Q: What does DFT (r2SCAN) give for AgCuF₆ (space group R3̄) (under biaxial strain of +2.4% in the (112̄0) plane)?
A: The largest spin moment on one atom is 1.052 μB and the mean in-plane stress, positive in tension is 2.299 GPa.

Task: estimate the mBEEF result for In₄P₃Bi (space group P4̄3m).
Answer: volume 28.7 Å³ per atom

Task: estimate the DFT (PBEsol) result for Na₂YCuI₅Br (space group P1) (remark: doubtful).
Answer: hole mass (harmonic mean over directions) 1.046 m_e

Q: What does hybrid DFT (HSE06) give for Mn2AlGe (space group I4mm) (+2% uniaxial strain along [110])?
A: The lowest optical phonon at the zone centre (negative if imaginary) is 111.5 cm⁻¹.

Task: estimate the r2SCAN+rVV10 result for PdNiGe (space group P4/nmm) (+1% uniaxial strain parallel to [001]).
Answer: volume 13.4 Å³ per atom

Task: estimate the HISS result for Bi2Te2Se (space group Immm).
Answer: volume 34.1 Å³ per atom

Task: estimate the PET-MAD-S 1.6 (machine-learned potential) result for Hf₃TaCN₃ (space group Immm).
Answer: volume 11.6 Å³ per atom

Q: What does hybrid DFT (HSE06) give for MoIr (space group P4/mmm)?
A: The volume is 14.5 Å³ per atom.
Measurements on MoIr (Pmma) find a volume of 14.64 Å³/atom (diffraction).

Task: estimate the r2SCAN+rVV10 result for Mg2Ni3In (space group R-3m).
Answer: volume 14.9 Å³ per atom

Task: estimate the DFT (r2SCAN) result for ordered Hg₀.₆Zn₀.₄Te (space group I4̄m2) (-2.4% uniaxial strain parallel to [001]).
Answer: calculated smallest direct gap 0.299 eV

Q: What does DFT (LDA) give for BaHfF₆ (space group R3̄m)?
A: The volume is 14.4 Å³ per atom.

Q: What does DFT (PBEsol) give for ordered Sn₀.₂Ge₀.₈ (space group R3m) (+0.8% uniaxial strain parallel to [0001])?
A: The calculated band gap is 0.00 eV.

Task: estimate the DFT (r2SCAN) result for spinel Mg₂GeO₄ (+2.4% uniaxial strain parallel to [001]).
Answer: volume 10.1 Å³ per atom
In the lab, unstrained Mg2GeO4 (Fd-3m) shows a volume of 10.01 Å³/atom (diffraction).

Q: What does r2SCAN+SOC give for ordered Sn₀.₆Ge₀.₄ (space group Imm2)?
A: The density of states within about 0.2 eV of the Fermi level is 0.062 states/eV per atom.

Q: What does WC give for CuF₃ (space group R3̄c) (under biaxial strain of +1.2% in the (101̄0) plane) (remark: doubtful: the pseudopotential, basis or grid may have caused an error; without LO-TO splitting)?
A: The highest zone-center phonon is 540 cm⁻¹.

Q: What does DFT (r2SCAN) give for ordered Na₂ZrSe₁.₅S₁.₅ (space group Cm)?
A: The lowest optical phonon at the zone centre (negative if imaginary) is 50.49 cm⁻¹, the mean electronic relative permittivity is 5.728 and the long-wavelength refractive index (mean over directions) is 2.393.